At the HSE06@PBE level, a sheet of tin fluoride SnF$_{4}$ (space group I4/mmm) (1 layer thick) shows an electron affinity of 6.0 eV. According to r²SCAN+rVV10, a sheet of platinum sulfide PtS$_{2}$ (space group P-3m1) (2 ML) has a computed smallest direct gap of 1.369 eV. At the PBE level, the (001) surface of epsilon-FeSi-type NiSi (6.8 Å thick film) shows a surface energy of 0.9 J/m2. At the HSE06@PBE level, a neutral missing Te atom (site 3 of 3) in ordered W$_{0.5}$Mo$_{0.5}$Se$_{0.5}$Te$_{1.5}$ (space group P3m1) (24 atoms per supercell) shows a computed gap between filled and empty levels of 0.595 eV. At the PBEsol+D3(BJ) level, the (11-20) surface of wurtzite CdS (space group P63mc) (6.2 Å film) shows an ionization energy of 6.0 eV. When CdS (P63mc) is measured, the ionisation energy is 7.26 eV (photoemission). At the LDA level, HfZrO4 (space group Pmmn) shows a computed smallest direct gap of 4.175 eV. According to HSEsol, P substituting for C in zincblende GeC (space group F-43m) (doped with 6.25% phosphorus) (remark: doubtful) has a net spin moment of the cell of 0.250 μB and a largest spin moment on one atom of 0.010 μB. According to r²SCAN+rVV10, the (100) surface of polar orthorhombic ZrO$_{2}$ (8.0 Å thick film) (remark: doubtful: the cells may differ in a second way, such as a distortion that only some of them made, so their differences needn't come from the stated change) has a surface energy of 1.7 J/m2. As measured, ZrO2 (monoclinic, P21/c) has a mean surface energy of 2.9 J/m² (surface enthalpy, hydrated surface, averaged over facets, calorimetry on nanoparticles). At the PBE level, the (001) surface of Al$_{4}$GeO$_{8}$ (space group C2/m) (7.6 Å thick film) shows an ionization energy of 6.6 eV. At the r²SCAN level, Se substituting for Te in Pb$_{3}$S$_{2}$Te (space group P-3m1) (1 out of 4) shows a substitution energy of -0.4 eV. At the LDA (VWN) level, MgCdZn2Sn2O8 (space group Pm) shows a computed band gap of 0.9 eV. According to PBE, the (001) surface of ordered Hf$_{0.5}$Ti$_{0.5}$Si$_{2}$ (space group P2/c) (12.2 Å thick film) has a work function of 4.7 eV. According to PBEsol, the (10-10) surface of La-Ni-Zn compound LaNiZn (space group P-62m) (12.3 Å thick film) has a density of states within about 0.2 eV of the Fermi level of 0.795 states/eV per atom. According to MS2, the Au-Bi compound Au$_{3}$Bi (space group Pmmn) has a density of states within about 0.2 eV of the Fermi level of 0.438 states/eV per atom. At the r²SCAN level, a neutral Sn-on-Co antisite in quaternary Heusler SnNiCoMn (space group F-43m) (32 atoms per supercell) shows a density of states within about 0.4 eV of the Fermi level of 0.394 states/eV per atom, a spin polarisation near the Fermi level of -22.85 %, a net spin moment of the cell of 44.5 μB and a largest spin moment on one atom of 3.690 μB. According to PBE+D3, a sheet of Sb$_{2}$Te$_{3}$ (space group R-3m) (1 layer thick) has an ionization energy of 4.0 eV. At the revPBE level, the (11-20) surface of SiC (space group P6$_{3}$/mmc) (5.7 Å thick film) (remark: doubtful: it includes the strain energy of another functional's geometry) shows a surface energy of 1.5 J/m2. Measurements on SiC (phase not stated) find a mean surface energy of 2.8 J/m² (ceramic). According to r²SCAN, the (11-20) surface of cadmium tin telluride CdSnTe$_{3}$ (space group R3m) (4.4 Å thick film) has a computed band gap of 1.3 eV. At the MACE-MPA-0 (machine-learned potential) level, MgZnSi2O6 (space group R3) shows a volume of 9 Å³/atom. At the r²SCAN+D3(BJ) level, W2SSe3 (space group C2/m) (remark: doubtful) shows a mean electron effective mass of 0.50 m_e. According to PET-MAD-S 1.6 (machine-learned potential), the (11-20) surface of ordered Ge$_{0.5}$Si$_{0.5}$C (space group R3m) (6.3 Å thick film) has a surface energy of 2.0 J/m2. At the HSE06@PBE level, a sheet of indium bromide InBr (space group Cmcm) (3 ML) shows an ionization energy of 4.8 eV. According to r²SCAN, the Ga-Al compound GaAl$_{2}$ (space group Immm) has a density of states within about 0.2 eV of the Fermi level of 0.369 states/eV per atom. According to PBEsol, N substituting for O in alpha-quartz GeO$_{2}$ (space group P3$_{1}$21) (doped with 16.7% nitrogen) has a net spin moment of the cell of 1 μB.